First-principles data

LuGaCl₆ (lutetium gallium chloride) (C2, #5); PET-MAD-S 1.6+D3(BJ) (machine-learned potential); B0 17 GPa
CsYMnCl₆ (cesium yttrium manganese chloride) (P-31c, #163); DFT (PBEsol); formation energy per atom -1.91 eV per atom
Hg4SSeTe2 (I-4), +2.4% biaxial strain in the (100) plane, other dimensions held; DFT (PBEsol); strain energy per atom 9.666 meV atom⁻¹; mean in-plane stress σ∥ (positive = tensile) 2.174 GPa
MoS2 (P42/mnm); PBEsol+DMFT; max. long-lived d moment (PM state) 0.242 μ_B; maximum instantaneous local moment of a d shell 1.797 μ_B; quasiparticle mass renormalisation 1.206
Sr₂Cu₂O₅ (strontium copper oxide) (Pbam, #55), uniaxial [100] strain of -1.2%; PET-OMAD-S (machine-learned potential); strain energy per atom 0.672 meV atom⁻¹; uniaxial normal stress (compression negative) -1.479 GPa
CuCPS (R3m, #160), R3m ordering, 55% unlike pairs; DFT (PBEsol); energy relative to the R3m ordering with 40% unlike pairs -34.41 meV atom⁻¹
Cu3Au-type TiPt₃, +1% [001] uniaxial strain, lateral dimensions fixed; DFT (r2SCAN) (remark: doubtful); density of states within about 0.2 eV of the Fermi energy 0.389 states/eV per atom; ⟨vF⟩ 2.644 10⁵ m/s
MnPd₂ intermetallic (C2/m, #12); SevenNet-0 (machine-learned potential); V/N 15.3 A^3/atom
Sc₂Ni₃MnGe₄ (scandium nickel manganese germanide) (P-4m2, #115); DFT-LDA (remark: doubtful); net magnetic moment μ 0.17 μB per atom
Ta2Mo3 (I4/mmm); DFT (r2SCAN); unit-cell parameter a 3.197 angstrom; lattice parameter c 16.07 angstrom; D_calc 13.14 g/cm3; average nearest-neighbor distance 2.745 angstrom
ZrB₁₂ (zirconium dodecaboride) (Fm-3m, #225), (111) in-plane biaxial strain of +1.2%; DFT-LDA; density of states within about 0.4 eV of the Fermi energy 0.104 states/eV per atom
NbPt2Co (P4/mmm); SevenNet-0 (machine-learned potential); single-crystal elastic constant C44 91.91 GPa; Poisson's ratio (Voigt–Reuss–Hill average) 0.374; longitudinal sound speed in the polycrystalline material 4.797 km/s; vt (polycrystal) 2.150 km/s; elastic-constant Debye temperature TD 292.6 K
ZnMnF₆ (zinc manganese fluoride) (P312, #149); DD-RSH-CAM; maximum atom-resolved spin moment 3.120 μ_B
PdCu₂Ag intermetallic (P4/mmm, #123); DFT (PBEsol) (remark: without LO-TO splitting); ω_max(Γ) 231 1/cm
EuSn2Si2 (P42mc); PBE+U; V/N 27.8 A^3/atom
Os₃Ge (osmium germanide) (Pm-3m, #221); MACE-MPA-0 (machine-learned potential); V/N 14.4 A^3/atom
AlMnSb₂O₈ (Cmmm, #65); DFT (r2SCAN); V/N 10.7 A^3/atom
CoPtBr6 (C2/m), spins alternating (001) planes; rVV10; maximum atom-resolved spin moment 2.420 μ_B; energy relative to the ferromagnetically initialized state -6.90 meV per Co atom
C₆H₁₇PN₂O₅ (P-1, #2); HSE06+D3; V/N 7.8 A^3/atom
A15 Nb3Al (Pm-3n), -0.5% uniaxial strain along [001]; hybrid DFT (HSE06); calculated Eg 0.00 eV [experiment: unstrained Nb3Al (Pm-3n): band gap 0 eV (a metal, no gap)]
Mg₂CdGeSe₄ (Cm, #8); DFT-LDA (remark: doubtful: it includes the strain energy of another functional's geometry); formation energy per atom -0.76 eV per atom
CoPtZrSi₂ (cobalt platinum zirconium silicide) (F222, #22); DFT (r2SCAN); formation energy per atom -0.84 eV per atom
ordered In₀.₂₅Ga₀.₇₅P (P3m1, #156), (10-10) in-plane biaxial strain of -1%; GFN1-xTB (tight binding); strain energy per atom 2.098 meV atom⁻¹; mean in-plane stress σ∥ (positive = tensile) -1.480 GPa
Ti₂AlC MAX phase (P6₃/mmc, #194), (10-10) in-plane biaxial strain of +1.5%; optPBE-vdW; V/N 14.4 A^3/atom